Formula  Symmetry  Case  Method  Remark  Result  lab value
ordered Ge0.25Si0.75  C2/m  -  GW (G₀W₀@PBE)  -  computed energy gap 1.00 eV  -
SnMnNAs  P3m1  -  PBEsol  -  density 6.140 g/cm^3; mean nearest-neighbor separation 2.076 Å; unit-cell edge length a 3.406 Å; c lattice constant 7.066 Å; mean distance between the arsenic site and the 3 closest atoms 2.341 Å  -
trigonal tellurium  -  -2% uniaxial strain along [11-20]  PBE+D3  -  lowest q = 0 optical phonon frequency ν_opt (minus sign if imaginary) 76.23 cm^-1  -
Ti2BiKO6  I-42m  -  MACE-MPA-0+D3(BJ) (machine-learned potential)  -  formation energy per atom -2.61 eV atom⁻¹  -
WP  I41md  on the lattice of TaP  PBEsol  -  DOS within ~0.2 eV of EF 0.594 states/eV per atom; average Fermi velocity 4.383 10⁵ m/s; Hill shear modulus 101.4 GPa; polycrystalline Young's modulus (Hill) 256.4 GPa; elastic constant C11 318.9 GPa; elastic constant C12 130.2 GPa  -
ReMo4  C2/m  -0.5% biaxial strain in the (001) plane  LAK  -  DOS within ~0.2 eV of EF 0.709 states/eV per atom  -
α-copper indium diselenide  -  +0.5% biaxial strain in the (001) plane  PBEsol  -  out-of-plane strain ε⊥ for the (001) orientation -0.683 %  -
Ga3B2P3Sb2  R3m  -  PBE  -  unit-cell edge length a 3.814 Å; c lattice constant 47.67 Å; density 4.706 g/cm^3; mean nearest-neighbor separation 2.270 Å; minimum distance from Sb to its nearest neighbors 2.293 Å; longest Sb bond length in the first coordination shell 2.665 Å  -
SnRuBa2O6  C2/m  on the lattice of Sr2RuSnO6  PBEsol  -  DOS within ~0.2 eV of EF 0.420 states/eV per atom; degree of spin polarisation around EF -93.69 %; largest atomic spin magnetic moment 1.328 μB  -
ZrTa3Si4  Pmm2  -  PBE  -  formation energy per atom -0.30 eV atom⁻¹  -
TaPb2LaO6  Pmm2  -  PBE  -  CBM effective mass 0.39 m_e  -
ordered GeZr0.5Hf0.5O3  Pmm2  -  PBE  -  CBM effective mass 0.54 m_e  -
SnWS2Se2  -  sheet  PBEsol  doubtful  DOS within ~0.2 eV of EF 0.339 states/eV per atom  -
NiPtPdFe3  P3m1  -  LDA  -  DOS within ~0.2 eV of EF 0.606 states/eV per atom; degree of spin polarisation around EF -42.37 %; largest atomic spin magnetic moment 2.711 μB  -
HfBaGe2O7  Imma  -  PBEsol  -  cell volume per atom 11.7 Å3/atom  -
Cr2Cs4S5  Cm  -  LDA  -  largest atomic spin magnetic moment 3.166 μB  -
Mg6SnZnSe8  C2/m  -  GLLB-SC  -  computed smallest direct gap 1.975 eV  -
ordered In0.5Al0.5N  Pmn21  +1.5% biaxial strain in the (001) plane  PBE  -  CBM effective mass 0.16 m_e  -
Pb3CaSr2O9  Cmmm  -  LDA  -  cell volume per atom 14.7 Å3/atom  -
AlGa2Sb3  Imm2  +3% uniaxial strain along [100]  PBE  -  longest Al bond length in the first coordination shell 2.723 Å; average transverse strain -0.664 %  -
Al8CuNiIr2  C222  -  PBEsol  -  cell volume per atom 14.9 Å3/atom  -
beta-silicon nitride  P63/m  -  MACE-MPA-0 (machine-learned potential)  -  cell volume per atom 10.6 Å3/atom  volume 10.40 Å³/atom (295 K, diffraction)
CuCaOS  Pmmm  at 1.5 GPa  PBE  -  cell volume per atom 16.4 Å3/atom  -
CuCo  P-6m2  +0.75% biaxial strain in the (10-10) plane  LDA  -  cell volume per atom 10.6 Å3/atom  -